We ran LDA on a neutral Si vacancy (next to 2 Nb, 4 Pt and 2 Si) in NbPt2Si3 (Pmc21) (24-atom cell) and found that its density of states within about 0.4 eV of the Fermi level is 0.428 states/eV per atom.
We ran PBEsol on InGaPSb (Cm) and found that its volume is 26.8 Å³ per atom.
As measured, Bi2Te3 (R-3m) has a volume of 33.95 Å³/atom (diffraction). We ran MACE-MPA-0+D3(BJ) (machine-learned potential) on Bi$_2$Te$_3$ (R$\bar{3}$m) and found that its volume is 33.9 Å³ per atom.
When a B$_{\mathrm{Si}}$ center (next to 4 Ge) in ordered Si$_{0.5}$Ge$_{0.5}$ (Amm2) (biaxial ε$_∥$ = -1.2% in (100) ({110} in cubic indices), 1/16 substitution) is calculated with rev-vdW-DF2 (remark: doubtful: it includes the strain energy of another functional's geometry), the substitution energy is 0.74 eV.
Experimentally, ZnSe (P63mc) has a band gap of 2.8 eV (wurtzite, 300 K, direct). We ran GLLB-SC on wurtzite ZnSe (P63mc) and found that its calculated band gap is 2.14 eV.
We ran PBE+D3(BJ) on a Bi$_{\mathrm{Pb}}$ center in 2H-PbI$_2$ (biaxial ε$_∥$ = -0.75% on (0001), doping level 1/9) and found that its substitution energy is 1.86 eV.
In the lab, InN (P63mc) shows a band gap of 0.7 eV (300 K, direct). We ran PBEsol on B1 InN and found that its calculated band gap is 0.00 eV.
When Sn$_5$ZnO$_6$ (Pmm2) is calculated with PBE0@PBE, the calculated band gap is 1.29 eV.
We ran PBE+D3(BJ) on a nanosheet of SbGaSe$_2$Te (C2/m) (1 monolayer) and found that its formation energy is -0.18 eV per atom.
We ran LDA on Ge3SSeTe(11-20) surface (P3m1) (film 6.0 angstroms in thickness) (remark: doubtful: it includes the strain energy of another functional's geometry) and found that its surface energy is 0.56 J/m².
We ran r²SCAN on a V$_{\mathrm{Ni}}^{0}$ center in NiSi (Pmmn) (calculated in a cell of 32 atoms) and found that its mean outward shift of the defect site's first shell of neighbours is -0.034 Å and its largest shift of a host atom is 0.049 Å.
When the ordered Cd$_{0.25}$Zn$_{0.75}$O (010) surface (Cm) (film thickness 8.3 Å) is calculated with PBEsol, the mean distance to the nearest neighbour is 1.953 Å, the distance between the film's outermost nuclei is 7.024 Å and the shortest distance between two atoms is 1.863 Å.
When a sheet of HfSSe (C2/m) (3 layers) is calculated with PBE+D3(BJ), the cleavage energy is 0.42 J/m².
When the (100) surface of TiW (Cmmm) (4.7 Å film) is calculated with LDA, the work function is 3.92 eV.
When the monoclinic HfO$_2$ (001) surface (P2$_1$/c) (film thickness 5.2 Å) is calculated with PBE, the ionization potential is 7.19 eV.
In experiments on undoped InGaZnO4 (R-3m), the band gap is 3.27 eV (powder, optical gap). When N substituting for O (next to 3 In and 1 Zn) in InGaZnO4 (R3m) (1 in 16) is calculated with r²SCAN+D3(BJ)-ATM, the calculated widest gap near the Fermi level is 1.319 eV and the calculated gap between filled and empty levels is 0.000 eV.